At the OFR2 level, Nb2AlC MAX phase [P63/mmc] shows a ΔE_f of -0.6 eV atom⁻¹.
According to r2SCAN+D3, hexagonal Laves phase Os2Sc has a ΔE_f of -0.4 eV atom⁻¹.
According to PBE+U, CaMn2O4 [Pbcm] has a ΔE_f of -2.4 eV atom⁻¹.
At the revPBE level, AsNb2Rb3Se11 [Cc, monoclinic] shows a ΔE_f of -0.7 eV atom⁻¹.
At the revTPSS level, ferroelectric sodium nitrite shows a ΔE_f of -0.8 eV atom⁻¹. Measurements on it find a formation enthalpy of -358.65 kJ/mol, or -0.92929 eV/atom (298 K).
According to revPBE+D3, Cu2ZnSnS4 [I-4] has a ΔE_f of -0.4 eV atom⁻¹. Experimentally, it has a formation enthalpy of -467.6 kJ/mol.
According to SCAN, NdPO4 [P21/c] has a ΔE_f of -3.3 eV atom⁻¹. When NdPO4 (P21/c) is measured, the formation enthalpy is -1965 kJ/mol (monazite, powder, 298.15 K, high temperature drop solution calorimetry).
According to LDA, cesium antimony iodide [P-3m1, trigonal] has a ΔE_f of -0.9 eV atom⁻¹.
At the vdW-DF3-opt2 level, Ba4Cu3Ge20 [Pm-3n, cubic] shows a ΔE_f of -0.3 eV atom⁻¹.
At the PBE level, double perovskite Ba2CoO6W shows a ΔE_f of -2.3 eV atom⁻¹.
At the HSE06+D3 level, half-Heusler CdLiP [F-43m, cubic] shows a ΔE_f of -0.6 eV atom⁻¹.
At the BLYP level, lithium hexafluorozirconate [P-31m, trigonal] shows a ΔE_f of -3.6 eV atom⁻¹.
According to HSE06, corrected for spin-orbit coupling, Cs2ZnGe3Te8 [P212121] has a ΔE_f of -0.5 eV atom⁻¹.
At the B3LYP level, HoCoO3 [Pnma] shows a ΔE_f of -2.7 eV atom⁻¹.
According to r2SCANh, orthorhombic lanthanum gallate [Pnma, orthorhombic] has a ΔE_f of -3.0 eV atom⁻¹.
According to PBE+D3, Sc5Sn3 [P6_3/mcm, hexagonal] has a ΔE_f of -0.7 eV atom⁻¹.